Calculated properties

## CsRb2KS2 in P-4m2
PBEsol results
mean electronic relative permittivity: 3.354
long-wavelength refractive index (mean over directions): 1.831
birefringence (extraordinary less ordinary index): 0.002

## ordered Mg0.8Zn0.2Se in No. 87
LDA results
remark: doubtful
mean electronic relative permittivity: 7.864
long-wavelength refractive index (mean over directions): 2.804

## Sr-Mg-Zn-Ga compound SrMgZn2Ga in No. 44
r²SCAN results
computed band gap: 0.00 eV

## Ti-Ni-Ga compound Ti3Ni2Ga in No. 123
HISS results
density of states within about 0.4 eV of the Fermi level: 0.578 states/eV per atom

## Zr3SiC in No. 221
HSE06 results
density of states within about 0.2 eV of the Fermi level: 0.671 states/eV per atom
shear modulus (Hill average): 29.85 GPa
Young's modulus (Hill average): 84.09 GPa
elastic constant C11: 211.8 GPa
elastic constant C12: 124.1 GPa
elastic constant C44: 22.97 GPa

## ScPtPdZn in I-4m2
revTPSS results
density of states within about 0.2 eV of the Fermi level: 0.353 states/eV per atom
mean Fermi velocity: 6.063 10⁵ m/s

## rubidium osmium fluoride (RbOsF6) in No. 166
HSE06 results
remark: without LO-TO splitting
highest zone-center phonon: 695 cm-1

## PdPtNi2 in P4/mmm, on the lattice of FePtNi2
LDA results
density of states within about 0.2 eV of the Fermi level: 1.837 states/eV per atom
mean Fermi velocity: 2.501 10⁵ m/s
spin polarisation near the Fermi level: -20.71 %
largest spin moment on one atom: 0.316 μB

## Hf-Rh-In compound Hf4RhIn in No. 123, +2.4% biaxial strain in the (001) plane
HSE06 results
density of states within about 0.2 eV of the Fermi level: 0.482 states/eV per atom
mean in-plane stress, positive in tension: 3.042 GPa

## barium indium nitride (BaInN) in No. 129
SG4 results
density of states within about 0.4 eV of the Fermi level: 0.241 states/eV per atom

## orthorhombic LaTaO4, -3% biaxial strain in the (100) plane
r²SCAN results
energy relative to the unstrained cell: 17.90 meV/atom
mean in-plane stress, positive in tension: -7.228 GPa

## Mn-Zn compound MnZn12 in No. 204, on the lattice of MnAl12
AM05 results
magnetic moment: 0.22 μB/atom

## strontium silver tin germanide (SrAg2SnGe) in No. 44
HISS results
volume: 23.4 Å³/atom

## Al7P5Sb2 in No. 160
r²SCAN results
hole mass (harmonic mean over directions): 0.285 m_e

## indium aluminum phosphide (InAl2P3) in No. 44, at 1 GPa
r²SCAN results
volume: 21.8 Å³/atom

## BiGaSO6 in P312
r2SCAN+D3(BJ) results
lowest optical phonon at the zone centre (negative if imaginary): 86.27 cm⁻¹
mean electronic relative permittivity: 4.721
long-wavelength refractive index (mean over directions): 2.173
birefringence (extraordinary less ordinary index): 0.054

## B2NP in No. 115, +3% biaxial strain in the (110) plane, other dimensions held
PBEsol results
remark: without LO-TO splitting
highest zone-center phonon: 920 cm-1

## lead sulfide (PbS2) in No. 140
LAK results
volume: 25.0 Å³/atom

## potassium thallium barium bromide (KTlBa2Br6) in No. 146
PBEsol results
hole mass (harmonic mean over directions): 8.962 m_e
shear modulus (Hill average): 3.90 GPa
Young's modulus (Hill average): 10.81 GPa
elastic constant C11: 24.61 GPa
elastic constant C12: 17.19 GPa

## Sn2SiS3Se3 in No. 156, on the lattice of Sn2GeS3Se3
rVV10 results
lowest optical phonon at the zone centre (negative if imaginary): 20.03 cm⁻¹

## Li-Ti-Zn-Ga compound LiTiZnGa in No. 47, on the lattice of MgTiZnGa
r²SCAN results
density of states within about 0.2 eV of the Fermi level: 0.548 states/eV per atom
mean Fermi velocity: 3.992 10⁵ m/s
Drude plasma energy (mean over directions): 4.198 eV
resistivity times mean free path, ρλ (mean over directions): 13.78 10⁻¹⁶ Ω m²

## Zr3SSe5 in P3m1, at 2 GPa
r2SCAN+D3(BJ) results
lowest optical phonon at the zone centre (negative if imaginary): 28.08 cm⁻¹

## Sc-Ti-Ru-Al compound Sc3Ti3Ru2Al4 in No. 139, +2.25% shear strain between [100] and [001]
r²SCAN results
mean distance to the nearest neighbour: 2.724 Å
shortest distance from Sc to its first shell of neighbours: 2.698 Å
longest distance from Sc to its first shell of neighbours: 3.432 Å

## Pt-Au compound Pt5Au in No. 123, +2.4% biaxial strain in the (001) plane, other dimensions held
HSE12 results
computed band gap: 0.00 eV

## 3R-NbS2 in No. 160, +1% biaxial strain in the (0001) plane
optB88-vdW results
remark: without LO-TO splitting
highest zone-center phonon: 373 cm-1
experimental value: unstrained NbS2 (3-layer polytype, R3m): highest zone-centre phonon = 450 cm⁻¹ (Raman spectroscopy)

## La-Zn compound La7Zn in No. 225
r²SCAN results
density: 6.524 g/cm³
mean distance to the nearest neighbour: 3.601 Å
lattice constant a: 10.19 Å
mean distance from the Zn site to its 12 nearest neighbours: 3.601 Å

## RbAuTeSe2 in No. 15
r2SCAN+D3(BJ)-ATM results
formation energy: -0.54 eV/atom

## ordered AgInS0.5Te1.5 in No. 5, at 1.5 GPa
TASK results
computed smallest direct gap: 1.240 eV

## ordered Ga0.25Sc0.5Al0.25N in No. 47
PBEsol results
remark: without LO-TO splitting
highest zone-center phonon: 697 cm-1

## Cd3Hg2Te5 in R3m
PBEsol results
elastic constant C44: 12.21 GPa
Poisson's ratio (Hill average): 0.348
longitudinal speed of sound in a polycrystal: 3.008 km/s
transverse speed of sound in a polycrystal: 1.451 km/s
elastic Debye temperature: 149.5 K

## ordered Na0.5Li0.5AuF4 in No. 12, +2.4% biaxial strain in the (001) plane
PBEsol results
computed band gap: 2.23 eV

## InAlN2 in R-3m, at 7.5 GPa
WC results
computed band gap: 2.15 eV
experimental value: Al0.5In0.5N (alloy, wurtzite, P63mc): optical gap = 2.56 eV (film, sputtered on sapphire, degenerate n-type 10^20-10^21 cm-3, Burstein-Moss shifted)